First-principles data

When Au3AgCaP2 (Amm2) is calculated with PET-MAD-S 1.6 (machine-learned potential), the volume is 19.0 Å³/atom.
We ran PET-OMat-S (machine-learned potential) on In2Au3Sb (Cmcm) and found that its volume is 23.6 Å³/atom.
We ran optB88-vdW on PbSnSeTe (I-4m2) and found that its volume is 31.5 Å³/atom.
We ran GGA-PBEsol on Cs2TaCl6 (P-3m1) and found that its volume is 29.1 Å³/atom. In experiments on Cs2TaCl6 (Fm-3m), the volume is 30.10 Å³/atom (200 K, diffraction).
We ran BLYP on Nb2O5 (Pbam) and found that its volume is 18.1 Å³/atom. In experiments on Nb2O5 (C2/c), the volume is 11.91 Å³/atom (diffraction).
We ran r²SCAN on Pt8Ta (I4/mmm) and found that its volume is 15.5 Å³/atom.
When SnPb4S5 (R-3m) is calculated with PET-OMat-S (machine-learned potential), the volume is 26.6 Å³/atom.
We ran r2SCAN+D3(BJ) on Na2PdCl6 (R-3) and found that its volume is 22.9 Å³/atom.
We ran HSE on CuAgSn8 (C222) and found that its volume is 24.9 Å³/atom.
We ran MACE-MPA-0 (machine-learned potential) on Sn3Ti3Zr2Hf (Amm2) and found that its volume is 20.7 Å³/atom.
We ran PET-OMat-S (machine-learned potential) on Ta3V3Nb (R-3) and found that its volume is 16.3 Å³/atom.
We ran MACE-MPA-0 (machine-learned potential) on ordered K1.25Li0.75O (P-43m) and found that its volume is 18.5 Å³/atom.